Formula; Space group; Theory; Result; observed
La₅Si₂P₂; Cmce, #64; r2SCAN+rVV10; bulk elastic modulus 69 GPa; -
Sr2RhRuO8; P1; DFT-r2SCAN; E_f -1.57 eV atom⁻¹; -
MgSiF₆; Fm3̄m, #225; DFT-HSE06; "calculated smallest valence-to-conduction band separation at the same k-point 10.02 eV; calculated band gap with SOC 10.01 eV"; -
Zn₄YCa₂Si₄; Immm, #71; DFT-r2SCAN; "main component Vzz of the EFG tensor at Ca 0.68 ×10²¹ V/m²; quadrupole asymmetry parameter for calcium 0.87; modulus of the calcium nuclear quadrupole coupling e²Qq/h 0.676 MHz; highest Ca NQR frequency 0.133 MHz; main component Vzz of the EFG tensor at Y -1.86 ×10²¹ V/m²; quadrupole asymmetry parameter for yttrium 0.46"; -
Zn₂NaRb₇O₆; P1̄, #2; DFT-r2SCAN; "stiffness coefficient c44 12.8 GPa; stiffness coefficient c55 17.8 GPa; stiffness coefficient c66 9.4 GPa; stiffness coefficient c14 3.7 GPa; stiffness coefficient c15 4.7 GPa; stiffness coefficient c16 1.1 GPa"; -
InAg₂La₈; C2/m, #12; DFT-r2SCAN; "reflectivity (450 nm) 60 %; reflectivity (550 nm) 67 %; reflectivity (633 nm) 67 %; reflectivity (650 nm) 67 %"; -
CaIrAs; I41md; DFT-r2SCAN; "stiffness coefficient c11 147 GPa; stiffness coefficient c12 55.8 GPa; stiffness coefficient c13 102 GPa; stiffness coefficient c33 197 GPa; stiffness coefficient c44 30.8 GPa; stiffness coefficient c66 26.0 GPa"; -
TiOCl; Pmmn; GW (G₀W₀@r2SCAN); "calculated smallest valence-to-conduction band separation at the same k-point 1.83 eV; calculated band gap with SOC 1.83 eV; quasiparticle renormalization factor Z at the VBM 0.68; Z factor at the conduction band edge 0.71"; optical gap = 2.0 eV (at an unstated temperature, by optical spectroscopy), band gap = 2.0 eV (orthorhombic FeOCl type, optical spectroscopy)
C₁₆H₈F₃NS₃; P1̄, #2; r2SCAN+rVV10; "hole eff. mass (a direction) 1.5 m_0; hole effective mass along the c axis 32 m_0"; -
Sr2YPaP4; P2/m; r2SCAN+rVV10; "mean Bader charge on strontium atoms 1.43 e; mean Bader charge on yttrium atoms 1.87 e; mean Bader charge on protactinium atoms 2.02 e; mean Bader charge on phosphorus atoms -1.69 e"; -
BiNaFr₂I₆; Fm3̄m, #225; r2SCAN shifted to the HSE06 gap + spin-orbit coupling; "α_direct at λ = 589 nm 0.00 per μm; theoretical maximum power conversion efficiency of a 0.5 μm thick solar cell from direct absorption 14.4 %"; -
IrMgLa₂O₆; P2₁/c, #14; DFT-r2SCAN; "first-neighbor distance r(Ir–O) 1.99 Å; first-neighbor distance r(Mg–O) 2.05 Å; first-neighbor distance r(La–O) 2.39 Å"; -
C₁₀H₂₂O₄; P2₁/c, #14; r2SCAN+rVV10; V/N 7.4 Å³/atom; -
Co₃B; Cmcm, #63; DFT-r2SCAN; V/N 9.2 Å³/atom; Co3B (Pnma): volume = 9.54 Å³/atom (diffraction)
Zn₇Sr₃Ba₂; P6̄2m, #189; DFT-r2SCAN; calculated bandgap energy 0.00 eV; -
Zn₃Ni₄Zr; Pmma, #51; DFT-r2SCAN; "mean Bader charge on zirconium atoms 1.52 e; mean Bader charge on nickel atoms -0.47 e; mean Bader charge on zinc atoms 0.13 e"; -
MnCrAs₂; Pnnm, #58; DFT-r2SCAN; bulk elastic modulus 78 GPa; -
Au₆Ca₂Ge; P3̄m1, #164; DFT-r2SCAN; E_f -0.54 eV atom⁻¹; -
AlGa₄Cu₃Ca₂; P4̄m2, #115; DFT-r2SCAN; "hyperbolic window width 0.00 eV; average interband ε₂ between 800 and 2500 nm 33"; -
Ga₃PdLi₃O₈; R3̄m, #166; DFT-r2SCAN; "mean Bader charge on lithium atoms 0.91 e; mean Bader charge on palladium atoms 1.41 e; mean Bader charge on gallium atoms 1.96 e; mean Bader charge on oxygen atoms -1.25 e"; -
Ba6As2ON; P21/c; r2SCAN+rVV10; density of states at the Fermi level 0.42 per eV per atom; -
Cu₂Y; Imma, #74; DFT-r2SCAN; "ratio of absorption cross-section to particle volume for a small sphere suspended in water at wavelengths of 400 to 700 nm 24 μm²/μm³; ratio of absorption cross-section to particle volume for a small sphere suspended in water at wavelengths of 700 to 1350 nm 3.8 μm²/μm³"; -
La4Pd10In21; C2/m; DFT-r2SCAN; "ratio of absorption cross-section to particle volume for a small sphere suspended in water at wavelengths of 400 to 700 nm 16 μm²/μm³; ratio of absorption cross-section to particle volume for a small sphere suspended in water at wavelengths of 700 to 1350 nm 4.4 μm²/μm³"; -
YSrCsCl₆; P312, #149; r2SCAN+rVV10; VB1–VB2 splitting 0.00 eV; -